| compound | space group | system | method | remark | result | measured |
|---|---|---|---|---|---|---|
| HgZnSSe | P3m1 | - | r²SCAN | - | calculated band gap 0.64 eV | - |
| SnBiSbS4 | - | atomically thin sheet | LDA | - | E_form -0.44 eV per atom | - |
| H2CaCdO2Cl2 | P3m1 | 2 + 2 superlattice | GGA-PBE | - | average electron effective mass 0.53 m_e | - |
| ordered HgTe0.5Se0.5 | P3m1 | - | GGA-PBEsol | - | calculated band gap 0.00 eV | - |
| BaSrTi2O6 | P4/mmm | 2 + 2 superlattice | B3LYP | - | calculated band gap 3.50 eV | Ba0.5Sr0.5TiO3 (alloy, Pm-3m): optical gap = 3.96 eV (film) |
| LiNbNCl | P-6m2 | - | r2SCAN+rVV10 | doubtful: it includes the strain energy of another functional's geometry | E_form -1.03 eV per atom | - |
| PbSe | - | atomically thin sheet, two layers, turned 180°, Pb over Pb | r²SCAN | doubtful | E_vac − E_CBM 5.83 eV | - |
| LaAg2 | P6/mmm | - | GGA-PBEsol | - | E_form -0.27 eV per atom | - |
| InGaPBi | P3m1 | - | GGA-PBEsol | - | V/N 28.1 Å^3/atom | - |
| HfTiSi2C4 | P3m1 | 2 + 2 superlattice | GGA-PBEsol | - | average electron effective mass 0.55 m_e | - |
| Mo2PtAg | Pmm2 | - | GGA-PBE | - | cell length a 2.745 Å; lattice parameter b 4.559 Å; unit-cell parameter c 5.055 Å; volumetric mass density 12.99 g/cm^3; mean nearest-neighbour (NN) spacing 2.745 Å; avg. distance from Pt to its 12 NNs 2.820 Å | - |
| InAlAsP | Pmm2 | - | GGA-PBE | - | volumetric mass density 4.140 g/cm^3; mean nearest-neighbour (NN) spacing 2.476 Å; cell length a 4.109 Å; lattice parameter b 4.137 Å; unit-cell parameter c 5.844 Å; avg. distance from P to its 4 NNs 2.499 Å | - |
| NbSe2 | - | sheet, two layers, turned 180°, Se over a hollow | PBE+D3(BJ) | - | WF 5.56 eV | - |
| WS2 | - | sheet | PBE+D3(BJ) | - | E_form -0.85 eV per atom | - |
| 2H-CuScO2 | P63/mmc | - | GGA-PBEsol | - | E_form -2.43 eV per atom | - |
| WMoSe2S2 | P3m1 | 4 + 4 superlattice | PBE+D3(BJ) | - | calculated band gap 0.59 eV | WMoSe2S2 (alloy, P63/mmc): optical gap = 1.74 eV (nanostructure, UV-Vis absorbance) |
| Sn2Ge2SeSTe2 | P4mm | 2 + 2 superlattice | PET-OMat-S (machine-learned potential) | - | V/N 28.3 Å^3/atom | - |
| NaLiTaNbO6 | R3 | 1 + 1 superlattice | GGA-PBEsol | - | average electron effective mass 1.15 m_e | - |
| ScInAlN3 | Cm | - | GGA-PBE | - | V/N 13.5 Å^3/atom | - |
| Li4In2SbAs | Pmma | 2 + 2 superlattice | GGA-PBEsol | - | E_form -0.36 eV per atom | - |
| ordered GaTe0.5Se0.5 | - | atomically thin sheet, two layers, turned 180°, Se over Ga | PBE+D3 | doubtful | E_vac − E_CBM 3.65 eV | - |
| Co2Cu2AlIn | P3m1 | 2 + 2 superlattice | GGA-PBE | - | net spin moment 0.41 μB per atom | - |
| Hg4Se2TeS | P3m1 | 2 + 2 superlattice | GGA-PBE | - | volumetric mass density 7.418 g/cm^3; mean nearest-neighbour (NN) spacing 2.694 Å; cell length a 4.454 Å; unit-cell parameter c 29.19 Å; avg. distance from Te to its 4 NNs 2.833 Å; avg. distance from S to its 4 NNs 2.657 Å | - |
| InAlSbAs | P3m1 | 2 + 2 superlattice | MACE-MPA-0 (machine-learned potential) | - | V/N 29.6 Å^3/atom | - |
| VSnS4 | P-3m1 | - | r2SCAN+rVV10 | - | electronic DOS in a window of about ±0.4 eV centered on the Fermi energy 0.377 states/eV per atom; spin polarization near EF 85.30 %; largest atomic spin magnetic moment 1.285 μ_B | - |
| VSe2 | P-3m1 | - | r2SCAN+rVV10 | not the ground state; doubtful: it includes the strain energy of another functional's geometry | E_form -0.81 eV per atom | - |
| Ga2Al2As3Sb | C2 | - | PET-MAD-S 1.6 (machine-learned potential) | - | G_VRH 36.96 GPa; Hill Young's modulus EH 92.66 GPa | - |
| HfZrTi2O8 | P21 | 2 + 2 superlattice | MACE-MPA-0 (machine-learned potential) | - | V/N 11.6 Å^3/atom | - |
| SiGeN2O | Cm | 1 + 1 superlattice | PET-MAD-S 1.6 (machine-learned potential) | - | V/N 12.7 Å^3/atom | - |
| PbTl2GeTe2 | - | atomically thin sheet | PBE+D3(BJ) | doubtful | WF 5.23 eV | - |
| zinc-blende GaSb | - | - | PET-OMAD-S (machine-learned potential) | - | G_VRH 26.07 GPa; Hill Young's modulus EH 66.22 GPa; c11 70.71 GPa; c12 36.60 GPa; c44 34.65 GPa; Hill-averaged Poisson ratio 0.270 | shear modulus = 34.2 GPa (isotropic average of measured elastic constants), Young's modulus = 85 GPa (polycrystal, 298 K), C11 = 87 GPa (single crystal), C12 = 40.33 GPa (298 K, ultrasonic wave velocities), C44 = 43.22 GPa (single crystal, 300 K), Poisson's ratio = 0.248 (isotropic average of measured elastic constants) |
| HfSeTe | - | sheet | PBE+D3(BJ) | - | E_form -0.95 eV per atom | - |